Al₃B₂P₃Sb₂ [R3m], on the lattice of Al3B2P3As2 by r2SCAN+SOC → DOS within ~0.2 eV of EF 0.133 states/eV per atom
MgHgS₂ [R3̄m], at 2 GPa by DD-RSH-CAM → theoretical minimum direct band gap 3.299 eV
Cu₂GeSe₃ [P31m] by PET-OMat-S (machine-learned potential) → cell volume per atom 23 Å^3/atom; vs measured: Cu2GeSe3 (Cc): volume 21.48 Å³/atom (293 K, diffraction)
LaAlTa₂O₈ [P2/m] by LDA (remark: doubtful: it includes the strain energy of another functional's geometry) → E_form -3.2 eV/atom
Ga₅N₃As₂ [R3m] by HSE → cell volume per atom 15 Å^3/atom
Ti₂Cu₃Ga [P4/mmm] by HSE → cell volume per atom 14 Å^3/atom
zinc-blende ZnS [F4̄3m], -1% uniaxial strain along [001] by GGA-PBEsol → E(ε) − E(0) 0.427 meV/atom, tension-positive uniaxial stress -0.558 GPa
Lu₂ZrN₂ [R3̄m] by rVV10 → elastic modulus C33 239.0 GPa, elastic modulus C44 10.53 GPa, ν (Hill average) 0.359